Calculated properties

According to the study of a defect (r2SCAN, against HSE06's band edges), P on S's site in LiAlS2 (space group Pna21) has a defect formation energy E_f (EF at midgap, most favorable chemical potentials) of 1.29 eV.

As measured, CoLiO2 (R-3m) has a density of 5.1 g/cm³. According to r²SCAN, layered CoLiO2 (space group R-3m, #166) has a density of 5.12 g cm⁻³, an E_compound − E_competing phases of -53 meV/atom and a cohesive energy per atom of 4.75 eV/atom.

At the r²SCAN level, Ra3Y2O5Se (space group P4/mmm) shows a hydrogenic donor binding energy of 4.12 meV, a donor Bohr radius of 39.6 Å and an effective static dielectric constant seen by a point charge of 44.6.

At the r2SCAN+rVV10 level, RbKLiP (space group P-3m1) shows a theoretical band gap of 0.9 eV.

According to PBE-D4, CHA zeolite SiO2 containing 6 –CF2– linkages has an ε_static of 3.22, an Eb(H2O) of 35.3 kJ/mol and a density of 1.82 g cm⁻³.

Experimentally, BiCl3 (Pna21) has a density of 4.75 g/cm³ (given as specific gravity). According to HSE06+D3, orthorhombic BiCl3 (space group Cmc2_1, #36) has a theoretical minimum direct band gap of 4.10 eV and a density of 5.18 g cm⁻³.

At the a hybrid's calculation of manganese's light (HSE06 ΔSCF on r2SCAN+U's structure, scaled to measurement) level, MgInAlO4 (space group Imma) shows a Mn⁴⁺ ²E emission energy of 1.91 eV.

According to r²SCAN, monoclinic Ta2Ba5O10 (space group Pm, #6) has a density of 6.84 g cm⁻³ and a cohesive energy per atom of 6.34 eV/atom.